Calculated properties

- Ti5Te (Cmmm): DFT-r2SCAN density of states within about 0.2 eV of the Fermi level 1.156 states/eV per atom, shear modulus (Hill average) 44.71 GPa, Young's modulus (Hill average) 118.8 GPa, Poisson's ratio (Hill average) 0.328, longitudinal speed of sound in a polycrystal 5.518 km/s, transverse speed of sound in a polycrystal 2.790 km/s
- rhombohedral NaAg<sub>2</sub>ScCl<sub>6</sub> (R-3, rhombohedral): DFT-PBEsol (remark: doubtful) hole mass (harmonic mean over directions) 2.009 m_e
- Sr2CaO3 (P-3m1), -1% biaxial strain in the (0001) plane: DFT-r2SCAN energy relative to the unstrained cell 2.268 meV/atom, mean in-plane stress, positive in tension -2.068 GPa
- wurtzite ZnSe, +2% isotropic strain within the (11-20) plane: PBEsol+D3 volume 22.2 Å³ per atom [lab value: unstrained ZnSe (P63mc): volume 22.39 Å³/atom (diffraction)]
- orthorhombic IrSn (Pnma, orthorhombic), in the IrGe lattice: DFT-PBEsol density of states within about 0.4 eV of the Fermi level 0.499 states/eV per atom, highest zone-centre vibration of the computed cell 283.9 cm⁻¹
- tetragonal VMnGa (I4mm, tetragonal), +1.5% strain along [001], no Poisson relaxation: PET-OMat-S (machine-learned potential) energy relative to the unstrained cell 1.650 meV/atom, uniaxial stress, positive in tension 2.782 GPa
- Mg2Ta2O7 (C2/m): optB86b-vdW+U hole mass (harmonic mean over directions) 1.592 m_e
- chalcopyrite ZnSnP2 (I-42d): PET-OMat-S+D3(BJ) (machine-learned potential) volume 22.3 Å³ per atom
- monoclinic AlGaSb<sub>2</sub>O<sub>8</sub> (P2, monoclinic), +0.5% isotropic strain within the (001) plane: DFT-HSE06 calculated band gap 3.65 eV
- orthorhombic NaMg<sub>3</sub>ZnPAs<sub>2</sub> (Pmm2, orthorhombic): PET-OMat-S+D3(BJ) (machine-learned potential) energy of formation -0.47 eV per atom
- monoclinic LaInSeS (Pm, monoclinic): LC-ωPBE+SOC calculated smallest direct gap 5.448 eV
- orthorhombic HfCoZn (Cmcm, orthorhombic), -0.75% [100] uniaxial strain: DFT-HSE06 density of states within about 0.2 eV of the Fermi level 0.355 states/eV per atom, energy relative to the unstrained cell 0.405 meV/atom, uniaxial stress, positive in tension -1.283 GPa